Computed values

Experiment gives MoO3 (orthorhombic alpha-MoO3, Pnma) a band gap of 3.2 eV. We ran DFT-HSE06 on MoO₃ [#173] and found that its theoretical band gap is 3.73 eV.
When Na₂PdH₄ [#139] (start: HSE06) is calculated with GW (G₀W₀@HSE06), the theoretical band gap is 4.70 eV.
We ran DFT-HSE06 on double perovskite Ba₂PrTaO₆ [#12] (remark: 4f levels left out) and found that its theoretical band gap is 5.02 eV.
When KAuSn [#194] is calculated with DFT-PBE, the theoretical band gap is 0.00 eV.
When RbLu₂TaO₆ [#8] is calculated with r2SCAN+rVV10, the theoretical band gap is 4.53 eV.
We ran r2SCAN+U on Sr₂LaFe₃O₉ [#164] and found that its theoretical band gap is 0.21 eV.
When Sr₂PN₃ [#64] is calculated with DFT-HSE06, the theoretical band gap is 3.38 eV.
When Na₂MnTe₂ [#72] is calculated with DFT-r2SCAN, the theoretical band gap is 2.20 eV.
We ran DFT-HSE06 on K₂LiGaAs₂ [#72] and found that its theoretical band gap is 1.85 eV.
We ran DFT-HSE06 on CsCd2PBr2 [P-4m2] and found that its theoretical band gap is 2.28 eV.
When Au4P2S6 [C2/m] is calculated with DFT-HSE06, the theoretical band gap is 0.94 eV.
We ran r2SCAN+rVV10 on NaIn₅Se₅S₃ [#160] and found that its theoretical band gap is 0.51 eV.
We ran r2SCAN+U on Li4Mo5F19 [C2/c] and found that its theoretical band gap is 4.14 eV.
We ran DFT-r2SCAN on YRhB2 [Pnma] (no spin) and found that its theoretical band gap is 0.00 eV.
We ran r2SCANh on NaLaVO₄ [#129] and found that its theoretical band gap is 2.12 eV.
Experiment gives PbSbO2Br (alloy, I4/mmm) a band gap of 2.67 eV (UV/Vis diffuse reflectance). We ran DFT-HSE06 on PbSbO₂Br [#63] and found that its theoretical band gap is 2.77 eV.